Simulation summary

WSnO₅ (No. 6), +1.6% biaxial (001) strain at constant perpendicular cell length | HSE | computed band gap: 1.84 eV
PbTiO3 (Pm-3m), on the lattice of PbHfO3 | GGA-PBEsol (remark: doubtful) | electron effective mass: 0.76 electron masses
CoSb₂ (No. 205) | GGA-PBE | density: 8.175 g/cm³ | mean distance to the nearest neighbour: 2.581 Å | lattice constant a: 6.264 Å | shortest distance from Co to another atom: 2.581 Å; vs measured: CoSb2 (arsenopyrite, P21/c): density 8.37 g/cm³ (298 K)
ordered Ta₁.₅Nb₁.₅Pb (No. 155), +1.2% biaxial strain parallel to (0001) | GGA-PBE | strain normal to the (0001) plane: -1.580 %
ordered Cd₀.₅Hg₀.₅Te (No. 115) | PBE0 | computed band gap: 1.11 eV
VMoO5, sheet, +1% uniaxial strain in its plane, at right angles to a shortest lattice vector | r²SCAN | energy relative to the unstrained cell: -4.002 meV/atom | uniaxial stress, positive in tension: 0.273 N/m
δ-WN, -3% biaxial strain parallel to (0001) | GGA-PBEsol | lattice constant a: 2.762 Å | lattice constant c: 2.946 Å | density: 16.88 g/cm³ | mean distance to the nearest neighbour: 2.171 Å | shortest distance from N to its first shell of neighbours: 2.171 Å | longest distance from N to its first shell of neighbours: 2.171 Å; vs measured: WN (hexagonal, WC type (Bh), P-6m2): a = 2.893, c = 2.826 Å (possibly oxygen-containing); unstrained WN (hexagonal, P-6m2): density 15940 kg/m³
CsCl-type ZnAg | rSCAN (remark: doubtful: it includes the strain energy of another functional's geometry) | formation energy: -0.03 eV per atom; vs measured: formation enthalpy -6.27 kJ/mol (β-brass (B2), 298 K)
Mo₂WNi (No. 35), ε_[100] = -1.6%, uniaxial | GGA-PBEsol | volume: 14.2 Å³ per atom
HgAs₂O₆ (No. 162) | GGA-PBE | density: 6.814 g/cm³ | mean distance to the nearest neighbour: 1.930 Å | lattice constant a: 4.956 Å | lattice constant c: 5.114 Å | mean distance from the Hg site to its 6 nearest neighbours: 2.414 Å; vs measured: a = 4.85, c = 4.985 Å (293 K, diffraction)
Pt3Ge5S3Se5, sheet | r2SCAN+rVV10 | computed band gap: 0.00 eV
Nb₂LiKSe₄ (No. 164), ε_[112̄0] = +2%, uniaxial | LDA | computed smallest direct gap: 1.253 eV